Calculated properties

Q: What does r2SCAN+U give for O4TaV in No. 13?
A: The O rms displacement from equilibrium along a, ⟨u_a²⟩^(1/2), at 298 K is 0.072 angstrom, the r.m.s. amplitude of vibration of oxygen parallel to the b axis at 298 K is 0.071 angstrom and the root mean square atomic displacement (O, ∥ c, 298 K) is 0.069 angstrom.

Q: What does HSE06+SOC give for electrons in AgCF3O3S in No. 148?
A: The maximum PF/τ at 300 K is 5.4 ×10¹⁰ W/(m K² s), the maximum PF/τ at 600 K is 10 ×10¹⁰ W/(m K² s) and the maximum PF/τ at 900 K is 15 ×10¹⁰ W/(m K² s).

Q: What does r2SCAN+U give for CuMnTe4O10 in P42/nbc?
A: The root mean square atomic displacement (O, ∥ c, 298 K) is 0.086 angstrom and the u_rms,⊥c(O, 298 K) is 0.122 angstrom.

Task: estimate the r²SCAN result for Ag5F8Sc in No. 5.
Answer: volume per atom 14.6 Å³/atom

Task: estimate the HSE06+SOC result for holes in FeNb2PdSn2 in No. 122.
Answer: thermopower S with 1e+18 carriers/cm³ at 300 K 639 μV K⁻¹, thermopower S with 1e+19 carriers/cm³ at 300 K 441 μV K⁻¹, thermopower S with 1e+20 carriers/cm³ at 300 K 246 μV K⁻¹ and thermopower S with 1e+21 carriers/cm³ at 300 K 80 μV K⁻¹

Task: estimate the HSE06+SOC result for holes in AgCuO4Sr2 in No. 123.
Answer: thermopower S with 1e+18 carriers/cm³ at 600 K 29 μV K⁻¹, thermopower S with 1e+19 carriers/cm³ at 600 K 29 μV K⁻¹, thermopower S with 1e+20 carriers/cm³ at 600 K 29 μV K⁻¹ and thermopower S with 1e+21 carriers/cm³ at 600 K 28 μV K⁻¹

Task: estimate the r2SCAN+U result for Bi2FeO6Ti in No. 1.
Answer: nearest-neighbour Ti–O distance 1.87 angstrom, nearest-neighbour Fe–O distance 2.00 angstrom and nearest-neighbour Bi–O distance 2.20 angstrom

Task: estimate the r²SCAN result for YRh3Si2 in Imma.
Answer: lattice vibrational free energy at 50 K 40 meV/atom, lattice vibrational free energy at 100 K 37 meV/atom, lattice vibrational free energy at 200 K 22 meV/atom, lattice vibrational free energy at 298 K -3 meV/atom, lattice vibrational free energy at 600 K -122 meV/atom and lattice vibrational free energy at 1000 K -338 meV/atom

Q: What does r²SCAN give for BaHf2Mg2O7 in No. 139?
A: The root mean square atomic displacement (Ba, ∥ c, 298 K) is 0.105 angstrom, the u_rms,⊥c(Ba, 298 K) is 0.077 angstrom, the root mean square atomic displacement (Mg, ∥ c, 298 K) is 0.090 angstrom, the u_rms,⊥c(Mg, 298 K) is 0.065 angstrom, the root mean square atomic displacement (Hf, ∥ c, 298 K) is 0.052 angstrom and the u_rms,⊥c(Hf, 298 K) is 0.055 angstrom.

Q: What does r2SCAN+rVV10 give for Cl6Hg3Se2Zr in No. 14?
A: The phonon cutoff frequency is 333 cm⁻¹, the highest zone-centre LO frequency is 333 cm⁻¹, the mean vibrational frequency is 137 cm⁻¹, the Debye temperature ΘD based on the mean phonon frequency ⟨ω⟩ is 264 K, the largest phonon band gap is 30 cm⁻¹ and the zero-point vibrational energy is 25.6 meV/atom.

Task: estimate the r²SCAN result for La3Y13O24 in C2.
Answer: ferroelectric switching barrier (upper bound) 168 meV/atom, upper bound on the polar well depth 168 meV/atom, ideal polarisation reversal field (upper limit) 57.6 MV/cm and nonpolar reference energy per atom above the polar state 168 meV/atom

Q: What does HSE give for the Ni 2p3/2 core level of CoNi3Si8 in No. 221?
A: The core-electron binding energy (CEBE) measured from the Fermi level is 852.58 eV.

Q: What does r2SCAN+SOC give for electrons in InRh2SbTa2 in No. 122 (remark: The undoped crystal's own electrons and holes change the coefficient by 10 μV/K or more up to 10¹⁸ per cm³ at 900 K, and the second set's often at heavier doping and lower temperature too. Those values hang on the gap, and on giving electrons and holes the same relaxation time. HSE06 gives these bands a gap of 1.21 eV)?
A: The thermopower S with 1e+18 carriers/cm³ at 300 K is -453 μV K⁻¹, the thermopower S with 1e+19 carriers/cm³ at 300 K is -266 μV K⁻¹, the thermopower S with 1e+20 carriers/cm³ at 300 K is -114 μV K⁻¹ and the thermopower S with 1e+21 carriers/cm³ at 300 K is -26 μV K⁻¹.

Q: What does r²SCAN give for LaPt2Zn2 in No. 139?
A: The SC gap is 0.061 meV, the superconducting London penetration depth is 46 nm, the ξ is 1600 nm, the phonon-enhanced Sommerfeld coefficient is 7.2 mJ/(K² mol of formula units), the total DOS at the Fermi level (both spins) is 0.41 per eV per atom and the plasma frequency ωp is 5.2 eV.

Task: estimate the r²SCAN result for Na(C2H5O2N)(NO3) in No. 9.
Answer: nearest-neighbour N–H distance 1.02 angstrom, nearest-neighbour C–H distance 1.09 angstrom, nearest-neighbour O–N distance 1.25 angstrom, nearest-neighbour C–O distance 1.26 angstrom and nearest-neighbour Na–O distance 2.30 angstrom

Task: estimate the r²SCAN result for B2S2Se in No. 109 (600 K).
Answer: Λ_median of heat-carrying phonons 55 nm, median heat-carrier speed 3.4 km/s and median lifetime of heat-carrying phonons 16 ps

Task: estimate the r²SCAN result for Pt3Ta in No. 59 (300 K).
Answer: wavenumber below which vibrational modes carry 50% of the heat current 79 cm⁻¹ and wavenumber below which vibrational modes carry 90% of the heat current 137 cm⁻¹

Q: What does r2SCAN+rVV10 give for Ba2S2Se2Si in No. 11?
A: The first moment of the normalized barium partial phonon density of states is 79 cm⁻¹, the first moment of the normalized silicon partial phonon density of states is 386 cm⁻¹, the first moment of the normalized selenium partial phonon density of states is 137 cm⁻¹ and the first moment of the normalized sulfur partial phonon density of states is 208 cm⁻¹.

Task: estimate the r²SCAN result for high-temperature B3Ba3O9Y.
Answer: enthalpy of formation -3.16 eV atom⁻¹

Q: What does r²SCAN give for Nd2MgSnO6 in P21/c?
A: The Sn rms displacement from equilibrium along a, ⟨u_a²⟩^(1/2), at 298 K is 0.056 angstrom, the r.m.s. amplitude of vibration of tin parallel to the b axis at 298 K is 0.056 angstrom, the root mean square atomic displacement (Sn, ∥ c, 298 K) is 0.056 angstrom, the O rms displacement from equilibrium along a, ⟨u_a²⟩^(1/2), at 298 K is 0.078 angstrom, the r.m.s. amplitude of vibration of oxygen parallel to the b axis at 298 K is 0.078 angstrom and the root mean square atomic displacement (O, ∥ c, 298 K) is 0.080 angstrom.

Q: What does r²SCAN give for In2AsP in I-42d?
A: The fixed-lattice dE_CBM/dT at 300 K is -0.08 meV/K, the ZPR_c at fixed lattice constants is -12 meV and the electron–phonon renormalisation of the conduction band minimum at 300 K with fixed lattice parameters is -31 meV.

Q: What does r²SCAN give for LaO4Ta in No. 61 (remark: has imaginary modes; without LO-TO splitting)?
A: The highest optical phonon frequency at Γ is 914 cm⁻¹.
When LaO4Ta (P21/c) is measured, the highest zone-centre phonon is 832 cm⁻¹ (polycrystal, 97.5% dense, infrared reflectivity fit).

Q: What does r2SCAN+U give for buetschliite-type K2MnO6Se2?
A: The rms vibrational amplitude of potassium along a single axis at T = 0 K is 0.064 angstrom, the rms vibrational amplitude of manganese along a single axis at T = 0 K is 0.046 angstrom, the rms vibrational amplitude of selenium along a single axis at T = 0 K is 0.041 angstrom and the rms vibrational amplitude of oxygen along a single axis at T = 0 K is 0.068 angstrom.

Q: What does r²SCAN give for As3SbSi2Zn2 in No. 5 (remark: signs depend on the cell's orientation)?
A: The bare electronic contribution to r32 is 2.65 pm/V, the bare electronic contribution to r43 is 2.57 pm/V, the bare electronic contribution to r41 is 2.18 pm/V, the bare electronic contribution to r52 is 2.10 pm/V, the bare electronic contribution to r63 is 2.04 pm/V and the bare electronic contribution to r61 is -2.30 pm/V.